Compound; Space group; Case; Functional; Remark; Result; experimental value
La2Zr2O7 pyrochlore; -; uniaxial strain ε = +4.5% along [001]; PET-MAD-S 1.6 (machine-learned potential); -; "energy relative to the unstrained structure 17.91 meV per atom; uniaxial stress σ (positive in tension) 9.098 GPa"; -
Ge2Sb4SeTe7; Cm; -0.8% uniaxial strain along [010]; rVV10; -; atomic volume 32.0 Å³ per atom; -
PbCrO3; No. 221; -; PBE; not the ground state; "elastic stiffness c44 100.4 GPa; maximum atom-resolved spin moment 1.940 μ_B; νH 0.372"; ordered moment = 1.9 μB (for Cr, neutron diffraction)
CdHg2Te3; No. 44; (001) plane strained biaxially by -1.2%; MACE-MPA-0 (machine-learned potential); -; atomic volume 36.6 Å³ per atom; -
MgZnO2; P3m1; +2% biaxial strain in the (0001) plane; LDA; -; electron effective mass m* 0.28 m_e; -
InB2AlP4; No. 38; uniaxial strain ε = -1% along [001]; PBEsol; without LO-TO splitting; highest phonon wavenumber at q = 0 (without LO–TO splitting) 658 cm^-1; -
BaSrNiAsO6; F-43m; +2% uniaxial strain along [001]; PBEsol; -; calculated electronic band gap 0.00 eV; -
BaSrTi2O6; No. 99; (001) plane strained biaxially by +1.6%; rigid-ion Morse (force field); doubtful; atomic volume 12.6 Å³ per atom; -